SevenNet-l3i5+D3(BJ) (machine-learned potential) gives zincblende AlSb a volume of 29.2 Å³ per atom. Experimentally, AlSb (F-43m) has a volume of 28.86 Å³/atom (diffraction). DFT-PBE gives Nb3Mo4 (C2/m) a volume of 16.7 Å³ per atom. DFT-PBE gives Sr2ZrSnO6 (Fm-3m) a volume of 14.3 Å³ per atom. GFN1-xTB (tight binding) predicts that zincblende SiGe (F-43m) has a volume of 23.1 Å³ per atom. DFT-r2SCAN gives TiNiSi4 (R-3m) a volume of 14.6 Å³ per atom. PET-OMAD-S (machine-learned potential) gives Mg2GeSiN4 (Pc) a volume of 11.2 Å³ per atom. PET-OMat-S (machine-learned potential) gives Cd3Zn5S8 (Pm) a volume of 22.3 Å³ per atom. DFT-PBEsol predicts that CaLi2 (I4_1/amd) has a volume of 27.1 Å³ per atom. Experimentally, CaLi2 (Fd-3m) has a volume of 28.94 Å³/atom (diffraction).